DFT results

Formula; Symmetry; System; Method; Volume [Å³/atom]; expt.
TiW; Pm-3m; -; RPBE; 16; -
Ge2HfO8W; Cmm2; -; DFT (PBEsol); 11; -
Li2TaVO6; P4/m; -; MACE-MPA-0 (machine-learned potential); 11; -
beta-Sn; I4_1/amd; +1% equibiaxial strain in (110); DFT (PBEsol); 27; unstrained Sn (I41/amd): volume = 27.06 Å³/atom (298 K, diffraction)
GeSSe; P3m1; -; DFT-LDA; 20; -
alpha-quartz GeO2; P3121; -; revPBE; 15; volume = 13.53 Å³/atom (diffraction)
brannerite-type O6V2Zn; -; at 8 GPa; MACE-MPA-0 (machine-learned potential); 11; O6V2Zn (C2) at ambient pressure: volume = 11.07 Å³/atom (diffraction)
double perovskite MnNiO6Tb2; -; -; PBE+U; 11; -